DFT results

We ran DFT-r2SCAN on InAg$_{3}$O$_{2}$ (Cmme) (at 8 GPa) and found that its density of states within about 0.4 eV of the Fermi level is 0.167 states/eV per atom.
We ran DFT-PBE on B2 CoFe (Pm-3m) and found that its volume is 12 Å³/atom. Experimentally, it has a volume of 11.66 Å³/atom (diffraction).
We ran LAK on TiTaN$_{2}$ (P4/mmm) and found that its density of states within about 0.2 eV of the Fermi level is 0.431 states/eV per atom.
When Li2NbBiO6 (R3) (+4.5% biaxial strain in the (0001) plane, other dimensions held) is calculated with optB88-vdW, the calculated smallest direct gap is 0.956 eV.
When MgCO$_{3}$ (Pnma) is calculated with DFT-PBE, the volume is 10 Å³/atom. Experimentally, MgCO3 (R-3c) has a volume of 9.29 Å³/atom (diffraction).
We ran MACE-MPA-0 (machine-learned potential) on TiWMoSi$_{6}$ (Fmm2) and found that its bulk modulus is 222 GPa.
We ran DFT-r2SCAN on CoPt (Pm-3m) (at 6 GPa) and found that its density of states within about 0.2 eV of the Fermi level is 0.805 states/eV per atom, its mean Fermi velocity is 4.529 10⁵ m/s, its spin polarisation near the Fermi level is -77.52 % and its largest spin moment on one atom is 2.158 μB. In experiments on CoPt (CuAuI type, P4/mmm) at ambient pressure, the ordered moment is 1.6 μB (for Co, atomically ordered).
We ran DFT (LDA) on CrNbO$_{4}$ (I$\bar{4}$m2) (+2% biaxial strain in the (001) plane) and found that its calculated band gap is 0.0 eV. As measured, unstrained CrNbO4 (alloy, P42/mnm) has a band gap of 2.39 eV (UV-vis diffuse reflectance).
When NiAs-type PdSb (started as P63/mmc) is calculated with DFT-PBEsol, the density of states within about 0.2 eV of the Fermi level is 0.466 states/eV per atom, the mean Fermi velocity is 7.599 10⁵ m/s, the shear modulus (Hill average) is 34.51 GPa, the Young's modulus (Hill average) is 94.61 GPa, the elastic constant C11 is 159.6 GPa and the elastic constant C12 is 114.4 GPa.
We ran DFT (LDA) on Sc$_{3}$Ga$_{2}$Al$_{3}$N$_{8}$ (Pm) and found that its electron effective mass is 0.31 m_e.
We ran DFT-r2SCAN on NaNbO$_{3}$ (R3m) (+1.6% biaxial strain in the (0001) plane) and found that its strain normal to the (0001) plane is -1.357 %.
We ran DFT-PBEsol on ZrVNiSi2 (I-4m2) and found that its volume is 14 Å³/atom.
When PbVO$_{3}$ (Pm$\bar{3}$m) (on the lattice of PbSbO3) is calculated with DFT (LDA), the density of states within about 0.2 eV of the Fermi level is 0.495 states/eV per atom, the spin polarisation near the Fermi level is 85.60 % and the largest spin moment on one atom is 0.909 μB.
We ran non-SCC DFTB (tight binding) on wurtzite BN (+2% uniaxial strain along [0001], other dimensions held) and found that its energy relative to the unstrained cell is 5.072 meV/atom and its uniaxial stress, positive in tension is 12.16 GPa.
We ran optB88-vdW on hexagonal ZnIn$_{2}$S$_{4}$ (P6$_{3}$mc) (-3% uniaxial strain along [1-100]) and found that its energy relative to the unstrained cell is 4.401 meV/atom and its uniaxial stress, positive in tension is -1.990 GPa.
We ran DFT-r2SCAN on KCl and found that its density is 1.989 g/cm³, its mean distance to the nearest neighbour is 3.145 Å, its lattice constant a is 6.290 Å and its mean distance from the K site to its 6 nearest neighbours is 3.145 Å. In the lab, it shows a density of 1.98 g/cm³ (specific gravity) and a = 6.28 Å (298 K, x-ray diffraction).
We ran GFN1-xTB (tight binding) on ordered AlP$_{0.5}$As$_{0.5}$ (R3m) (remark: without LO-TO splitting) and found that its highest zone-center phonon is 419 cm-1.
When NbNiB2 (Pnma) is calculated with DFT-PBE, the lattice constant a is 6.047 Å, the lattice constant b is 3.134 Å and the lattice constant c is 8.211 Å.
When KScTi$_{2}$O$_{6}$ (P4/mmm) is calculated with DFT-PBEsol, the lowest optical phonon at the zone centre (negative if imaginary) is -282.6 cm⁻¹ and the mean electronic relative permittivity is 7.358.
We ran SevenNet-0 (machine-learned potential) on Si$_{2}$GeO$_{6}$ (C2) (+3.6% biaxial strain in the (001) plane, other dimensions held) and found that its energy relative to the unstrained cell is 8.090 meV/atom and its mean in-plane stress, positive in tension is 2.437 GPa.
When monoclinic Mg₄TeSeS₂ (Cm) is calculated with SevenNet-l3i5 (machine-learned potential), the shear modulus (Hill average) is 16.83 GPa, the Young's modulus (Hill average) is 44.81 GPa, the Poisson's ratio (Hill average) is 0.331, the longitudinal speed of sound in a polycrystal is 4.819 km/s, the transverse speed of sound in a polycrystal is 2.420 km/s and the elastic Debye temperature is 270.8 K.
We ran DFT (LDA) on PtReSe$_{4}$ (P3m1) (at 0.5 GPa) and found that its magnetic moment is 0.1 μB/atom.
We ran DFT-PBE on Ag9InSbBi (P3m1) and found that its density of states within about 0.4 eV of the Fermi level is 0.309 states/eV per atom.
We ran DFT-PBE on Ca$_{2}$HfSnO$_{6}$ (Fm$\bar{3}$m) (remark: doubtful: it includes the strain energy of another functional's geometry) and found that its formation energy is -2.6 eV/atom.